LDA run on rhombohedral S2W finished: V/N = 17.2 A^3/atom [measured: volume 17.74 Å³/atom (diffraction)]
CHGNet 0.3.0+D3(BJ) (machine-learned potential) run on CdI2-type I2Mg, +1.2% biaxial strain parallel to (0001) finished: V/N = 33.5 A^3/atom [measured: unstrained I2Mg (P-3m1): volume 34.18 Å³/atom (150 K, diffraction)]
RPBE run on NiPd4PtSi3 (space group Pm) finished: V/N = 14.4 A^3/atom
PET-OMAD-S (machine-learned potential) run on ordered W0.5Mo0.5O3 (space group P4mm) finished: V/N = 13.9 A^3/atom
PET-MAD-S 1.6 (machine-learned potential) run on ordered HfGe0.5Si0.5Te (space group P-4m2) (remark: doubtful: it relaxed to a cell whose proportions differ from the given one's by over 8%) finished: V/N = 23.1 A^3/atom
optB88-vdW run on BrCl2Cs3 (space group P-3m1) finished: V/N = 37.2 A^3/atom
PET-OMAD-S+D3(BJ) (machine-learned potential) run on CaNaP (space group P-62m) finished: V/N = 21.0 A^3/atom
PBE run on Pd3Si3TaTi2 (space group Amm2) finished: V/N = 15.1 A^3/atom
LDA run on AgNa3O (space group Pm-3m) finished: V/N = 18.1 A^3/atom
PBE+D3(BJ) run on ClPW (space group P-6m2), at p = 1 GPa finished: V/N = 16.7 A^3/atom
MACE-MPA-0 (machine-learned potential) run on O4TaTi (space group Cmc2_1), at p = 5 GPa finished: V/N = 11.5 A^3/atom
PBEsol run on CoLa2O6Ti (space group Fm-3m), at p = 4 GPa (remark: doubtful) finished: V/N = 11.2 A^3/atom
PBE run on CuMgO6Zn4 (space group P3m1), at p = 8 GPa finished: V/N = 11.6 A^3/atom
MACE-MPA-0 (machine-learned potential) run on ordered BiIn0.5Ga0.5O3 (space group P-6m2) finished: V/N = 14.7 A^3/atom
r²SCAN run on zinc-blende SiGe (space group F-43m) finished: V/N = 21.5 A^3/atom
WC run on CsCu3S2 (space group P-3m1) finished: V/N = 25.7 A^3/atom
LDA run on PtS6SnTa (space group P3m1) finished: V/N = 19.1 A^3/atom
LDA run on PtS2 (space group P-3m1), +2% biaxial strain parallel to (0001) finished: V/N = 16.5 A^3/atom [measured: unstrained PtS2 (P-3m1): volume 18.26 Å³/atom (diffraction)]
PBE run on beta-SrSi2 (space group I41/amd), +1.2% uniaxial strain along [001] finished: V/N = 23.0 A^3/atom [measured: unstrained SrSi2 (I41/amd): volume 22.63 Å³/atom (diffraction)]
PET-OMat-S+D3(BJ) (machine-learned potential) run on α-PbO2-type O2Sn (space group Pbcn) finished: V/N = 12.2 A^3/atom [measured: O2Sn (P42/mnm): volume 11.92 Å³/atom (diffraction)]
MACE-MPA-0 (machine-learned potential) run on EuNb2O6 (space group P4/mmm) finished: V/N = 14.3 A^3/atom
GFN1-xTB (tight binding) run on ordered Ga0.75Al0.25Sb0.25P0.25As0.5 (space group Pm), -0.75% biaxial strain parallel to (001) finished: V/N = 23.9 A^3/atom
PET-OMAD-S+D3(BJ) (machine-learned potential) run on ordered In0.25Ga0.75Te (space group P3m1) finished: V/N = 29.0 A^3/atom
r²SCAN run on TaNb4VN6 (space group P-6), -1% uniaxial strain along [1-100] finished: V/N = 11.0 A^3/atom
PBEsol run on L11 CoPt finished: V/N = 13.1 A^3/atom [measured: CoPt (P4/mmm): volume 13.34 Å³/atom (diffraction)]
PBEsol run on NiGaAs (space group F-43m) finished: V/N = 15.2 A^3/atom
PET-OMat-S (machine-learned potential) run on Al8Mn4Zr (space group I4/mmm), at p = 2 GPa finished: V/N = 14.0 A^3/atom
PBE+U run on CaFe2Si2O8 (space group P-3c1) finished: V/N = 14.1 A^3/atom
r²SCAN run on Li2BaTa2O7 (space group I4/mmm) finished: V/N = 12.0 A^3/atom
PBE run on InAlP2 (space group P-4m2) finished: V/N = 23.7 A^3/atom
PET-OMAD-S (machine-learned potential) run on ordered Ba0.5Sr0.5TiO3 (space group Pm), -3% strain applied along the [100] axis finished: V/N = 12.2 A^3/atom
LDA run on In2GaAlSbAs3 (space group Cm), -1.5% uniaxial strain along [100] finished: V/N = 26.1 A^3/atom